First-principles data

At the DFT-r2SCAN level, In4Sn2Bi (I4/mmm) shows a mass density of 7.73 g/cm3, a decomposition energy ΔE_d (compound minus competing phases) of 121 meV atom⁻¹, a cohesive energy of the solid of 2.53 eV atom⁻¹ and a density of states at the Fermi level of 0.45 per eV per atom. According to DFT-HSE06, alumina (Pnma, orthorhombic) has a net magnetization of 0.00 μB/atom. In experiments on BiO2 (C2/c), the optical gap is 2.0 eV (at an unstated temperature). At the DFT-HSE06 level, bismuth dioxide (C2/c, monoclinic) shows a computed band gap E_g of 2.34 eV. At the r2SCAN+U level, Ti2Cu2Gd2Ba2O11 (Pmc21, orthorhombic) shows a bulk modulus B of 135 GPa. At the DFT-r2SCAN level, Li2Pd3 (R-3m) shows a ΔE_f of -0.33 eV atom⁻¹. At the G0W0 from r2SCAN level, silicon carbide (Pnnm, orthorhombic) (start: r²SCAN, carriers: holes) shows a m_h* (G0W0, lightest direction) of 0.81 m₀, a G0W0 hole effective mass along the heaviest direction of 1.80 m₀, an assured G0W0 hole DOS effective mass of 1.80 m₀, a G0W0 Fermi surface complexity factor for holes of 1.9 and an assured Fermi surface complexity factor for holes from G0W0 of 1.9. According to DFT-r2SCAN, the (010) surface of Y3Ni3InSb2 (Imm2) (no spin) has a workfunction of 3.55 eV. At the r2SCAN+rVV10 level, MgCs2GeTe4 (C2/c, monoclinic) (temperature: 300) shows a relative weight of four-phonon processes in the scattering of heat-conducting phonons at 300 K (r2SCAN Boltzmann transport) of 21.2 % and a κ-weighted median phonon MFP (r2SCAN, BTE, 300 K) of 8.6 nm. According to DFT-r2SCAN, TaNaSe2 (P63/mmc, hexagonal) has a mass density of 7.45 g/cm3, a decomposition energy ΔE_d (compound minus competing phases) of -5 meV atom⁻¹ and a cohesive energy of the solid of 4.62 eV atom⁻¹. According to r2SCAN+rVV10, AlHgMgAgO4 (P2/m, monoclinic) has a net magnetization of 0.00 μB/atom. At the DFT-r2SCAN level, HfS (P63/mmc) shows a bulk modulus B of 146 GPa. At the r2SCAN+rVV10 level, a (100)-oriented surface of Ga3N2O2F11 (C2/m, monoclinic) shows a specific surface energy of 0.14 J m-2. At the DFT-r2SCAN level, AlScLu2O6 (P21/c, monoclinic) shows a bulk modulus B of 202 GPa. At the DFT-r2SCAN level, Li2Si2O5 (Aem2) shows a computed band gap E_g of 5.99 eV. At the perturbation theory (r2SCAN) level, Al2Ca3Sb4 (Pnnm, orthorhombic) (temperature: 900, bands: hse06, carriers: holes, doping: 19) shows a clamped-ion permittivity ε_∞ used for AMSET transport calculations of 10.5. According to r2SCAN+D4, W2SeS3 (P63/mmc) has a cell volume per atom of 18.9 Å³/atom. According to DFT-r2SCAN, the (111) surface of Rb3As4OCl6F7 (P1) (remark: may be polar) has a specific surface energy of 0.18 J m-2. According to r2SCAN+U, MoVO5F (P21, monoclinic) has a bulk modulus B of 36 GPa. At the anisotropic Eliashberg theory in PBEsol level, Ti4ScN5 (I4/mmm, tetragonal) shows a superconducting transition temperature from anisotropic Eliashberg theory of 8.9 K. At the r2SCANh level, Zn10Si9As4P12Te4 (I-4, tetragonal) shows a ΔE_f of -0.36 eV atom⁻¹. At the DFT-r2SCAN level, Y2Ba4NaB8O18IBr2 (P42nm, tetragonal) shows an ε_∞ of 3.07, a minimum optical phonon frequency at q = 0 of 19 cm-1, a maximum phonon frequency ω_max at Γ (with NAC) of 1421 cm-1 and a mean wavenumber of the polar vibrational modes of 84 cm-1. According to the Boltzmann equation for a metal (r2SCAN, scaled by Ziman's formula, with PBEsol's spin-orbit correction), Rh3AlBi2 (P-62m) (spin-orbit: if heavy) has a phonon contribution to the resistivity at 77 K from Ziman's formula with the r2SCAN functional and any spin-orbit coupling (SOC) correction of 5.38 micro-ohm cm. According to r2SCAN+rVV10, a (110)-oriented surface of SrBaPH (P21/c, monoclinic) has a specific surface energy of 0.65 J m-2. At the DFT-HSE06 level, Cs2Cd(SeO3)2 (R-3m) shows a computed band gap E_g of 5.20 eV.